Simulation summary

Crystal, Space group, Case, Functional, Remark, Result, experiment
CeRu2B2, Fddd, -, r2SCAN, -, theoretical band gap 0.00 eV, -
O4VY, "I41/amd, tetragonal", -, a search for surface states (r2SCAN), -, theoretical reach of empty surface states into the gap 0.00 eV; theoretical reach of filled surface states into the gap 0.36 eV; theoretical part of the gap that surface states fill 0.36 eV, -
Cu4O32SbW8Y3, "C2, monoclinic", no spin, HSE06, -, volume 12.5 Å³ per atom, -
HgTe3Zn2, "Cc, monoclinic", -, G0W0 with spin-orbit coupling, -, theoretical band gap 1.30 eV, -
LaCO, C2/m, -, HSE06, -, volume 17.2 Å³ per atom, -
Al2Ca3O6, "P1, triclinic", -, r2SCAN, -, volume 14.4 Å³ per atom, Al2Ca3O6 (Pm-3m): volume = 13.43 Å³/atom (diffraction)
Cu2DyGe2, "I4/mmm, tetragonal", (1 0 3) slab, r2SCAN, -, surface energy 1.06 J/m², -
AsSc3Te3, "Pm-3m, cubic", -, r2SCAN+rVV10, -, density 5.31 g/cm³; energy above competing phases 138 meV/atom; cohesive energy 4.67 eV/atom; states at Fermi level 0.20 per eV per atom, -
stannite Cu2GeHgTe4, "I-42m, tetragonal", (0 0 1) slab, the study of adsorption in HSE06+D4 (starting from r2SCAN's structures), -, adsorption energy of H by HSE06+D4 0.88 eV, -
MgO4W, "Cmmm, orthorhombic", (0 1 0) slab, r2SCAN, -, ionization energy 7.17 eV, -
GeSb31Si16Zn16, "C2, monoclinic", -, HSEsol, -, formation energy -0.01 eV per atom, -
Hf12Sn3MoO32, C2, -, r2SCAN, the magnetic order is undecided, magnetic moment 0.04 μB per atom, -
petedunnite (CaO6Si2Zn), "C2/c, monoclinic", (1 1 0) slab, r2SCAN, -, surface energy 0.90 J/m², -
Pb7ZnSn24Te32, R3m, -, HSEsol, -, theoretical band gap 0.30 eV, -
LiSi, "I41/a, tetragonal", (1 0 0) slab, r2SCAN, -, surface energy 0.67 J/m², -
inverse trirutile Cr2O6W, -, (1 1 0) slab, "HSE06, as a correction to r2SCAN", -, electron affinity by HSE06 5.14 eV; ionisation energy by HSE06 7.96 eV, -
AlCuS4Zn2, "I-42m, tetragonal", (0 0 1) slab, r2SCAN, -, surface energy 0.77 J/m², -
BiSc3Te2, "Cmcm, orthorhombic", (0 1 1) slab, PBEsol, -, work function 3.46 eV, -
Sc3Si3Zr2, "P63/mcm, hexagonal", (10-12) slab, r2SCAN, -, surface energy 1.54 J/m², -
AlHf2, "I4/mcm, tetragonal", (2 1 1) slab, PBEsol, -, work function 4.18 eV, -
Al2FeMn, "Pmmm, orthorhombic", -, r2SCAN, -, volume 13.2 Å³ per atom, -
Ca12O32TcV7, "P1, triclinic", -, r2SCAN, -, shear modulus 32 GPa; Young's modulus 85 GPa, -
Ba2CuLa4O10Pt, "Cmmm, orthorhombic", -, HSE06, -, theoretical least direct gap 3.31 eV; density 7.47 g/cm³; energy above competing phases 6 meV/atom, -
Co3RuSc4, "P4/mmm, tetragonal", -, r2SCAN, -, density 6.03 g/cm³; energy above competing phases 4 meV/atom; cohesive energy 4.93 eV/atom; states at Fermi level 0.36 per eV per atom, -
Pd2Pt3Sr, "P6/mmm, hexagonal", (30-31) slab, PBEsol, -, surface energy 1.65 J/m², -
Ba4Fe4O11, Amm2, (111) surface, r2SCAN, -, surface energy 0.70 J/m², -
μ-Nb6Fe7, R-3m, -, r2SCAN, -, magnetic moment 0.00 μB per atom, -
ordered Sc0.5In0.5N, "Pmc21, orthorhombic", -, HSE06, -, formation energy -0.85 eV per atom, -
melilite-type CuO7Si2Sr2, -, -, r2SCAN, -, density 4.05 g/cm³; energy above competing phases 37 meV/atom; cohesive energy 5.88 eV/atom, -
TaNb6In, Pm-3, (221) surface, r2SCAN, -, work function 3.81 eV, -
Mg4O5V, "I4/m, tetragonal", -, HSE06, -, magnetic moment 0.00 μB per atom, -
cubic Laves phase Al2Sc, -, (3 1 1) slab, r2SCAN+rVV10, -, work function 3.94 eV, -